crystal	space group	system	theory	remark	result	measured
ZnMoO4	P2/c	-	DFT (r2SCAN)	-	r2SCAN-BTE phonon thermal conductivity at room temperature, maximised over all directions 5.39 W m-1 K-1	-
Mg2CdSeS2	Cmc21	-	hybrid DFT (HSE06)	-	theoretical minimum direct band gap 3.44 eV	-
tetragonal SnO	-	-	r2SCAN+rVV10	-	average volume per atom 17.2 Å³/atom	volume 17.48 Å³/atom (diffraction)
Na4Zn3S5	Pnma	-	hybrid DFT (HSE06)	-	theoretical energy gap 3.21 eV	-
LaGaOSe2	Pca21	-	DFT (r2SCAN)	-	K_0 56 GPa	-
MgHfO3 (10-17) surface	R-3	-	DFT (r2SCAN)	-	specific surface energy 1.15 J/m²	-
Fe2Pt3Al	Cmmm	-	DFT (r2SCAN)	-	maximum local moment m_max 3.32 μ_B; net magnetization 0.99 T; magnitude of the spin polarization at the Fermi level 49 %; energy of the lowest non-ferromagnetic order relative to the ferromagnetic state 27 meV per magnetic atom	-
BaAlSi5O2N7	P1	-	hybrid DFT (HSE06)	-	theoretical minimum direct band gap 5.76 eV; density 3.69 g/cm^3; E_compound − E_competing phases -7 meV per atom	-
Bi2Ga4O9	P21212	temperature: 900, bands: hse06, carriers: electrons, doping: 19	strained cells' levels (r2SCAN, without spin-orbit coupling)	-	electron DP constant 2.5 eV	-
ZnAs	Pbca	temperature: 600, carriers: electrons, doping: 19	r2SCAN's bands with HSE06's correction to the gap (with spin-orbit coupling)	-	theoretical E_g^SOC 0.91 eV	ZnAs (Pbca): band gap 0.9 eV (diffuse reflectance)
CdAlBiTe	R3m	-	hybrid DFT (HSE06)	without spin-orbit coupling	theoretical energy gap 0.56 eV	-
AgInSnSe4	I-4	temperature: 300, grain: 20, mass of: Ag, mass: 63.5	Boltzmann equation in r2SCAN+rVV10, with Ag's mass set to 63.5	-	average lattice thermal conductivity at room temperature for a grain size of 20 nm (BTE, r2SCAN, atomic mass of one element modified) 0.73 W m-1 K-1	-
Mg4Ir7As6	Im-3m	-	DFT (r2SCAN)	-	ΔH_f -0.51 eV atom⁻¹	-
D022 TaAl3	-	-	r2SCAN, with independent particles	-	extinction coefficient κ of the film at a wavelength of 365 nm 3.90; index of refraction of the film at 365 nm 3.51	-
Ca3(BO3)2	R-3c	-	DFT (r2SCAN)	-	density 3.12 g/cm^3; E_compound − E_competing phases -52 meV per atom; E_coh 6.39 eV atom⁻¹	density 3.1 g/cm³ (takedaite, measured specific gravity)
ferroelectric LiTaO3	-	-	hybrid DFT (HSE06)	-	HSE06 BTE lattice thermal conductivity κ_L in the best-conducting direction at room temperature 7.28 W m-1 K-1	-